Crystal	Symmetry	System	Method	Volume [Å³/atom]	lab value
PtRuAl2	Fm-3m, No. 225	-	DFT-LDA	13.2	-
TiWS2Te2	P-6m2, No. 187	uniaxially strained by -1% along [11-20]	optB88-vdW	22.5	-
orthorhombic osmium diboride	-	under biaxial strain of -1% in the (001) plane	HSEsol	8.8	unstrained OsB2 (Pmmn): volume 9.18 Å³/atom (diffraction)
gold(I) chloride	I41/amd, No. 141	-	PET-OMAD-S (machine-learned potential)	24.7	-
BaLaPd2P2	P-3m1	at 6 GPa	HSEsol+SOC	20.7	-
ZrTiGe2O8	I-4	-	rigid-ion Morse (force field)	10.7	-
RuNiGaAl	Pmmm	-	HSE	12.6	-
Ba3SrGe2Se8	Pm, No. 6	-	GGA-PBEsol	29.5	-
LaFe2Ge2	I4/mmm, No. 139	-	DFT-LDA	16.3	-
BaCaMo2O8	I-4	-	HSE	15.0	-
lithium magnesium nitride	Pnma, No. 62	-	GGA-PBEsol	10.3	-
lithium phosphate	I-42m, No. 121	-	GGA-PBEsol	9.6	Li3PO4 (Pnma): volume 9.93 Å³/atom (diffraction)